First-principles data

We ran DFT-HSE06 on Cs2Rb2Mg3Br4Cl6 (Cmce) and found that its theoretical least direct gap is 5.85 eV and its theoretical band gap with spin-orbit coupling is 5.69 eV. As measured, NaLi2PO4 (Pnma) has a volume of 10.57 Å³/atom (diffraction). When NaLi2PO4 (Pmn21) is calculated with DFT-r2SCAN, the volume is 10.4 Å³/atom. When Al2SnS4 (I4) is calculated with DFT-r2SCAN, the bulk modulus is 27 GPa. Experiment gives La2Cu2In (P4/mbm) a volume of 24.39 Å³/atom (diffraction). We ran DFT-r2SCAN on La2Cu2In (P4/mbm) and found that its volume is 24.3 Å³/atom. We ran DFT-r2SCAN on the GdMnNiCu3(100) surface (Amm2) and found that its surface energy is 1.65 J/m2. When CaZn7O8 (P3m1) is calculated with TASK, the theoretical band gap is 2.45 eV. When LiZr3TaN6 (Fdd2) is calculated with Meep, on r2SCAN with the gap of HSE06, the wire-grid extinction ratio at 248 nm is 28.7 dB and the wire-grid transmittance at 248 nm is 47 %. When RhSnSbO6 (Pc) is calculated with DFT-r2SCAN, the lattice thermal conductivity in its best direction at 300 K by the Boltzmann equation in r2SCAN is 24.65 W/(m K). When Li2BiSbS4 (R-3m) is calculated with DFT-HSE06, the theoretical band gap is 1.61 eV. When CrSiS3 (P-1) is calculated with DFT-HSE06, the theoretical band gap is 1.95 eV. We ran DFT-HSE06 on Rb2CdZn2Sn2Sb6 (I-42m) and found that its theoretical least direct gap is 0.85 eV. We ran DFT-r2SCAN on Y8Rh7 (Pm-3m) and found that its net moment is 0.00 μB/atom.